Calculated properties

1. In2ThSe3 (P21/m): HSE computed direct band gap 1.55 eV, computed band gap including spin-orbit coupling 1.39 eV
2. N-phase NaNbO3: HSEsol computed direct band gap 4.23 eV, computed band gap including spin-orbit coupling 4.20 eV, crystal density 4.67 g/cm³, energy relative to the most stable decomposition products -45 meV atom⁻¹ [measured: NaNbO3 (Pbcm): smallest direct gap 4.45 eV (295 K, spectroscopic ellipsometry), band gap 3.4 eV (photoconductivity); NaNbO3 (orthorhombic, Pbcm): density 4.55 g/cm³]
3. Ag2InAlO4 (P-3m1): HSE computed direct band gap 3.01 eV
4. monoclinic SnGe4O9 (No. 5): HSE computed direct band gap 4.76 eV, computed band gap including spin-orbit coupling 4.63 eV
5. rhombohedral Bi3SbTe6 (No. 166): HSE computed direct band gap 0.71 eV, computed band gap including spin-orbit coupling 0.10 eV
6. triclinic CoIn24Si11S36 (No. 1): HSE computed direct band gap 1.34 eV
7. rhombohedral KSbO3 (No. 148): HSE computed direct band gap 4.91 eV, computed band gap including spin-orbit coupling 4.70 eV, crystal density 4.49 g/cm³, energy relative to the most stable decomposition products -82 meV atom⁻¹
8. ScRhTe (F-43m): HSE computed direct band gap 1.00 eV, computed band gap including spin-orbit coupling 0.92 eV
9. leiteite ZnAs2O4: HSE computed direct band gap 5.00 eV
10. rhombohedral Y3InO6 (No. 148): HSE computed direct band gap 5.42 eV, computed band gap including spin-orbit coupling 5.24 eV [measured: Y1.5In0.5O3 (alloy, Ia-3): band gap 4.7 eV (film, UV-vis transmission)]
11. orthorhombic Ag2SiO3 (No. 19): HSE computed direct band gap 2.02 eV, computed band gap including spin-orbit coupling 2.00 eV
12. orthorhombic AgCdAlTe3 (No. 20): HSE computed direct band gap 1.87 eV, computed band gap including spin-orbit coupling 1.63 eV
13. cubic TlY3O6 (No. 206): HSE computed direct band gap 2.81 eV, crystal density 6.34 g/cm³, energy relative to the most stable decomposition products 22 meV atom⁻¹
14. In2SnS4 (C2/m): HSE computed direct band gap 1.55 eV
15. ZnScAlO4 (Cmcm): HSE computed direct band gap 4.70 eV
16. trigonal YGaTeO6 (No. 163): HSE computed direct band gap 5.43 eV
17. orthorhombic CuGaSeS (No. 24): r2SCANh computed direct band gap 1.66 eV, computed band gap including spin-orbit coupling 1.64 eV, crystal density 5.04 g/cm³, energy relative to the most stable decomposition products 8 meV atom⁻¹ [measured: CuGaSeS (I-42d): band gap 2.08 eV (experimental value quoted from Samanta), optical gap 1.92 eV (temperature not clearly stated, probably 77 K, absorption)]
18. ZrSi2O6 (C2/c): HSE computed direct band gap 6.88 eV
19. tetragonal Mg2SnGeP4 (No. 82): HSE computed direct band gap 2.27 eV, computed band gap including spin-orbit coupling 2.25 eV, crystal density 3.22 g/cm³, energy relative to the most stable decomposition products 6 meV atom⁻¹
20. Na3Zn2SbO6 (C2/m): HSE computed direct band gap 4.12 eV, computed band gap including spin-orbit coupling 3.99 eV
21. orthorhombic CdSO4 (No. 63): HSE computed direct band gap 5.42 eV
22. monoclinic VO(AsO4) (No. 14): HSE computed direct band gap 4.00 eV, computed band gap including spin-orbit coupling 3.99 eV
23. tetragonal Cs4RhO5 (No. 79): HSE computed direct band gap 2.08 eV
24. trigonal Cd2TeS (No. 156): HSE computed direct band gap 0.89 eV, computed band gap including spin-orbit coupling 0.60 eV